Calculated properties

Q: What does r2SCAN meta-GGA give for AlZn2AuLa (space group #44)?
A: The ρ is 8.088 g/cm3, the avg. NN distance r_NN is 2.712 Å, the lattice parameter along the a axis is 4.301 Å, the lattice constant b is 4.311 Å, the unit-cell edge length c is 10.93 Å and the ⟨d⟩ from the Au site to its 5 NNs is 2.606 Å.

Q: What does r2SCAN meta-GGA give for Lu2Zr2O7 (space group C2/m)?
A: The ρ is 6.171 g/cm3, the avg. NN distance r_NN is 2.015 Å, the lattice parameter along the a axis is 6.856 Å, the unit-cell edge length c is 5.538 Å, the lattice parameter β (conventional cell) is 100.0 deg and the ⟨d⟩ from the Lu site to its 6 NNs is 2.247 Å.

Task: estimate the r2SCAN meta-GGA result for AuPtZn2Ba (space group #107).
Answer: ρ 10.03 g/cm3, avg. NN distance r_NN 2.750 Å, lattice parameter along the a axis 4.412 Å, unit-cell edge length c 11.23 Å and ⟨d⟩ from the Zn site to its 8 NNs 2.867 Å

Task: estimate the DFT (PBEsol) result for Fe3Mo (space group #139) (remark: doubtful).
Answer: ρ 9.642 g/cm3, avg. NN distance r_NN 2.506 Å, lattice parameter along the a axis 3.544 Å, unit-cell edge length c 7.227 Å and ⟨d⟩ from the Fe site to its 12 NNs 2.522 Å

Task: estimate the r2SCAN meta-GGA result for Ag2RhCoTe8 (space group #12).
Answer: ρ 7.293 g/cm3, avg. NN distance r_NN 2.625 Å, lattice parameter along the a axis 10.59 Å, lattice constant b 8.058 Å, unit-cell edge length c 9.050 Å and lattice parameter β (conventional cell) 124.5 deg

Task: estimate the r2SCAN meta-GGA result for AlIrMo3Nb3 (space group #146).
Answer: ρ 10.08 g/cm3, avg. NN distance r_NN 2.597 Å, lattice parameter along the a axis 7.162 Å, unit-cell edge length c 8.743 Å and ⟨d⟩ from the Ir site to its 12 NNs 2.829 Å

Task: estimate the HSE06 hybrid DFT result for InAgCaSe3 (space group #8).
Answer: ρ 4.506 g/cm3, avg. NN distance r_NN 2.635 Å, lattice parameter along the a axis 14.70 Å, lattice constant b 4.386 Å, unit-cell edge length c 6.321 Å and lattice parameter β (conventional cell) 115.3 deg

Q: What does r2SCAN meta-GGA give for Al6Ag (space group #12)?
A: The ρ is 3.953 g/cm3, the avg. NN distance r_NN is 2.798 Å, the lattice parameter along the a axis is 9.307 Å, the lattice constant b is 2.905 Å, the unit-cell edge length c is 8.415 Å and the lattice parameter β (conventional cell) is 94.98 deg.

Q: What does r2SCAN meta-GGA give for Sn2Ag3Au3 (space group #187)?
A: The ρ is 12.61 g/cm3, the avg. NN distance r_NN is 2.945 Å, the lattice parameter along the a axis is 6.065 Å, the unit-cell edge length c is 4.761 Å and the ⟨d⟩ from the Au site to its 12 NNs is 2.992 Å.

Q: What does r2SCAN meta-GGA give for Pt3SrO6 (space group #65)?
A: The ρ is 10.25 g/cm3, the avg. NN distance r_NN is 2.054 Å, the lattice parameter along the a axis is 7.352 Å, the lattice constant b is 10.40 Å, the unit-cell edge length c is 3.256 Å and the ⟨d⟩ from the Sr site to its 8 NNs is 2.506 Å.

Task: estimate the r2SCAN meta-GGA result for Sr2YBiO6 (space group C2/m).
Answer: ρ 6.335 g/cm3, avg. NN distance r_NN 2.192 Å, lattice parameter along the a axis 10.24 Å, lattice constant b 5.957 Å, unit-cell edge length c 5.975 Å and lattice parameter β (conventional cell) 125.0 deg

Q: What does r2SCAN meta-GGA give for Zn2YGe (space group #38)?
A: The ρ is 6.511 g/cm3, the avg. NN distance r_NN is 2.649 Å, the lattice parameter along the a axis is 6.537 Å, the lattice constant b is 4.321 Å, the unit-cell edge length c is 10.55 Å and the ⟨d⟩ from the Ge site to its 5 NNs is 2.706 Å.

Task: estimate the HSE06 hybrid DFT result for RuAsSe (space group P21/c).
Answer: ρ 8.172 g/cm3, avg. NN distance r_NN 2.431 Å, lattice parameter along the a axis 6.047 Å, lattice constant b 6.056 Å, unit-cell edge length c 6.122 Å and lattice parameter β (conventional cell) 112.4 deg
As measured, RuAsSe (P21/c) has a density of 8.11 g/cm³ (arsenopyrite type, 298 K, X-ray density).

Task: estimate the DFT (PBEsol) result for LaGeAl (space group #187).
Answer: ρ 5.785 g/cm3, avg. NN distance r_NN 2.743 Å, lattice parameter along the a axis 4.286 Å, unit-cell edge length c 4.303 Å and ⟨d⟩ from the Ge site to its 3 NNs 2.475 Å

Q: What does DFT (PBEsol) give for InAuSb2 (space group P3m1)?
A: The ρ is 7.422 g/cm3, the avg. NN distance r_NN is 2.694 Å, the lattice parameter along the a axis is 4.296 Å, the unit-cell edge length c is 7.774 Å and the ⟨d⟩ from the Au site to its 4 NNs is 2.667 Å.

Q: What does r2SCAN meta-GGA give for Al4P3N (space group #215)?
A: The ρ is 2.559 g/cm3, the avg. NN distance r_NN is 2.126 Å, the lattice parameter along the a axis is 5.185 Å, the average nearest-neighbor distance around P (CN = 4) is 2.340 Å and the average nearest-neighbor distance around N (CN = 4) is 1.998 Å.

Task: estimate the r²SCAN+rVV10 result for CdGe2I6 (space group #12).
Answer: ρ 5.256 g/cm3, avg. NN distance r_NN 2.989 Å, lattice parameter along the a axis 18.45 Å, lattice constant b 4.232 Å, unit-cell edge length c 8.484 Å and lattice parameter β (conventional cell) 103.6 deg

Task: estimate the r2SCAN meta-GGA result for WV (space group #221) (1 + 1 superlattice).
Answer: ρ 13.52 g/cm3, avg. NN distance r_NN 2.655 Å, lattice parameter along the a axis 3.066 Å, average nearest-neighbor distance around W (CN = 8) 2.655 Å and average nearest-neighbor distance around V (CN = 8) 2.655 Å

Task: estimate the r2SCAN meta-GGA result for ordered Ga0.4Al0.6P0.2As0.8 (space group #160).
Answer: ρ 4.096 g/cm3, avg. NN distance r_NN 2.429 Å, lattice parameter along the a axis 3.983 Å, unit-cell edge length c 48.78 Å and ⟨d⟩ from the As site to its 4 NNs 2.448 Å

Q: What does HSE06 hybrid DFT give for LiRuF6 (space group R-3)?
A: The ρ is 3.349 g/cm3, the avg. NN distance r_NN is 1.877 Å, the lattice parameter along the a axis is 5.316 Å, the unit-cell edge length c is 13.49 Å and the ⟨d⟩ from the Ru site to its 6 NNs is 1.853 Å.
In experiments on it, a = 5.074, c = 13.524 Å (299 K, synchrotron powder XRD).

Q: What does HSE06 hybrid DFT give for Cu3YLa2O6 (space group #12)?
A: The ρ is 5.282 g/cm3, the avg. NN distance r_NN is 1.960 Å, the lattice parameter along the a axis is 6.450 Å, the lattice constant b is 11.17 Å, the unit-cell edge length c is 6.094 Å and the lattice parameter β (conventional cell) is 110.7 deg.

Task: estimate the r2SCAN meta-GGA result for W5Nb2 (space group #166).
Answer: ρ 16.00 g/cm3, avg. NN distance r_NN 2.756 Å, lattice parameter along the a axis 4.523 Å, unit-cell edge length c 19.41 Å and ⟨d⟩ from the Nb site to its 14 NNs 2.955 Å

Q: What does r2SCAN meta-GGA give for Be3ZnSeTe3 (space group Pm)?
A: The ρ is 5.067 g/cm3, the avg. NN distance r_NN is 2.383 Å, the lattice parameter along the a axis is 6.934 Å, the lattice constant b is 3.999 Å, the unit-cell edge length c is 6.948 Å and the lattice parameter β (conventional cell) is 109.5 deg.

Task: estimate the r2SCAN meta-GGA result for Sr4N2HI (space group #166).
Answer: ρ 4.498 g/cm3, avg. NN distance r_NN 2.759 Å, lattice parameter along the a axis 3.922 Å, unit-cell edge length c 42.11 Å and average distance from the Sr site to its first coordination shell 2.708 Å